First-principles data

Within HSE06, ZnAl4As4Te [No. 160] (at the lattice parameters of ZnAl4As4Se) is found to have a calculated VBM–CBM gap of 1.8 eV.

Within SCAN, LaTaN2O [No. 69] (+1.5% isotropic strain within the (100) plane) is found to have a calculated min. direct gap of 1.046 eV. Measurements on unstrained LaTaN2O (alloy, Imma) find a band gap of 2.0 eV (optical measurement).